Calculated properties

- paraelectric SbSI: vdW-DF-cx mean atomic volume 28 Å3/atom [experiment: volume = 29.73 Å³/atom (diffraction)]
- TiW2VC2 (Pm): PET-MAD-S 1.6 (machine-learned potential) mean atomic volume 12 Å3/atom
- Mg3Sb2As2P2 (Cmm2), 1 + 1 superlattice: vdW-DF-cx mean atomic volume 27 Å3/atom
- Ga4PAsSb2 (Cm): DFT-LDA mean atomic volume 25 Å3/atom
- Zn2SeS (P3m1), 4 + 4 superlattice: GGA-PBEsol mean atomic volume 21 Å3/atom
- V4C2AsP (P-6m2), 1 + 1 superlattice: PET-OMAD-S (machine-learned potential) mean atomic volume 11 Å3/atom
- LaCo2Ge2 (I4/mmm): GGA-PBE mean atomic volume 17 Å3/atom
- Mg2Zn2S3Se (Cm), 2 + 2 superlattice: r²SCAN mean atomic volume 22 Å3/atom
- In2GaAlSb2As2 (Pm), 1 + 1 superlattice: GGA-PBE mean atomic volume 30 Å3/atom
- TiMo2RuCN (Pmm2), 2 + 2 superlattice: r²SCAN mean atomic volume 12 Å3/atom
- Cs2V2I3Br3 (P-6m2), 1 + 1 superlattice: GGA-PBEsol mean atomic volume 35 Å3/atom
- Al2Ga2P2AsSb (P-4), 2 + 2 superlattice: GFN1-xTB (tight binding) mean atomic volume 23 Å3/atom
- Mo2S3Se (P3m1): SevenNet-l3i5+D3(BJ) (machine-learned potential) mean atomic volume 18 Å3/atom
- Cr2RhCo (Fm-3m): PET-OMat-S (machine-learned potential) mean atomic volume 13 Å3/atom
- Ga6As4BiSb (P-4m2), 1 + 1 superlattice: GGA-PBEsol mean atomic volume 25 Å3/atom
- CsSnP (P63mc): GGA-PBEsol mean atomic volume 33 Å3/atom
- NbWSe4 (P-6m2): PBE+D3(BJ) mean atomic volume 20 Å3/atom
- TaTiNb2Re4 (P2/m), 1 + 1 superlattice: r²SCAN mean atomic volume 16 Å3/atom
- BaSrZrTiO6 (Pmm2), 2 + 2 superlattice: GGA-PBEsol mean atomic volume 13 Å3/atom
- NiWNb2Mo4 (P4/mmm), 1 + 1 superlattice: PET-OMat-S (machine-learned potential) mean atomic volume 16 Å3/atom
- ScNbO4 (Cmmm): GGA-PBE mean atomic volume 12 Å3/atom
- MgZnCd2Te4 (Pmm2), 1 + 1 superlattice: PET-OMat-S (machine-learned potential) mean atomic volume 34 Å3/atom
- PdNiSi2 (Pmn2_1): DFT-LDA mean atomic volume 13 Å3/atom
- NbW (Pm-3m), 1 + 1 superlattice: MACE-MPA-0 (machine-learned potential) mean atomic volume 17 Å3/atom
- LiSc (P4/nmm), 4 + 4 superlattice: DFT-LDA mean atomic volume 20 Å3/atom
- MoTaSe4 (P-6m2): PBE+D3(BJ) mean atomic volume 20 Å3/atom
- Zr2MoWN4 (P-6m2), 3 + 3 superlattice: GGA-PBE mean atomic volume 13 Å3/atom
- In2AlGaPAs3 (R3m), 1 + 1 superlattice: optB86b-vdW mean atomic volume 25 Å3/atom
- BaSrPt2As2 (P-3m1), 1 + 1 superlattice: PET-OMAD-S (machine-learned potential) mean atomic volume 24 Å3/atom
- RuPtNi2Si4 (Pm), 1 + 1 superlattice: PET-OMat-S (machine-learned potential) mean atomic volume 13 Å3/atom
- Ga2AlInP4 (P222), 3 + 3 superlattice: GGA-PBE mean atomic volume 22 Å3/atom
- VCrMo2N4 (P-3m1), 2 + 2 superlattice: MACE-MPA-0 (machine-learned potential) mean atomic volume 9 Å3/atom